Simulation summary

- strontium copper phosphide SrCuP (space group P-6m2, #187), neutral phosphorus vacancy defect, supercell size: 24 atoms: DFT-HSE06 DOS within ~0.4 eV of E<sub>F</sub> 0.273 states/eV per atom
- beta-W, substitutional titanium (14-fold site), 3.12% Ti-doped: rSCAN DOS within ~0.4 eV of E<sub>F</sub> 0.417 states/eV per atom
- scandium indium aluminum nitride Sc<sub>3</sub>InAl<sub>2</sub>N<sub>6</sub> (space group Pmmm, #47), mercury replacing aluminum, sublattice concentration 1/8: WC (remark: doubtful) net spin magnetisation per cell 0.390 μB, highest spin moment of any atom 0.064 μB
- iron ruthenium silver oxide FeRuAg<sub>2</sub>O<sub>8</sub> (space group I-4, #82): DFT-r2SCAN (remark: doubtful) mean nearest-neighbour (NN) distance of ruthenium for a coordination number of 4 1.728 Å
- intermetallic CaScZnGa(110) surface (space group F-43m, #216), 7.3-Å-thick slab: DFT-HSE06 DOS within ~0.2 eV of E<sub>F</sub> 0.454 states/eV per atom
- α′-Ag<sub>3</sub>In, niobium replacing silver, sublattice concentration 1/24: r²SCAN+D3(BJ) (remark: doubtful) substitution energy 1.02 eV
- intermetallic PtIn<sub>4</sub> (space group P4/nbm, #125): DFT-PBEsol cell volume per atom 23.2 Å³/atom
- Sn<sub>12</sub>GeSiO<sub>16</sub> (space group P3m1, #156): DFT-r2SCAN unit-cell parameter a 7.384 Å, unit cell dimension c 11.96 Å
- intermetallic La<sub>3</sub>Zn<sub>2</sub> (space group I4/mmm, #139), hafnium replacing lanthanum (13-fold site), sublattice concentration 1/15: DFT-PBEsol unit-cell parameter a 3.701 Å, unit cell dimension c 18.94 Å, average of the 13 shortest interatomic distances from the doping site 3.368 Å, atomic volume change ΔΩ/Ω<sub>0</sub> -2.724 %
- intermetallic V<sub>4</sub>Rh<sub>4</sub>Co(001) surface (space group I4/mmm, #139), 7.3-Å-thick slab: DFT-HSE06 (remark: doubtful: it includes the strain energy of another functional's geometry) γ<sub>surf</sub> 2.93 J/m²
- intermetallic HfIr<sub>3</sub> (space group Pm-3m, #221): DFT-PBEsol cell volume per atom 15.1 Å³/atom [observed: volume 15.23 Å³/atom (diffraction)]
- intermetallic Ca<sub>3</sub>Cu<sub>2</sub> (space group P4/mbm, #127), zinc replacing copper, sublattice concentration 1/12: HSE12 DOS within ~0.4 eV of E<sub>F</sub> 0.535 states/eV per atom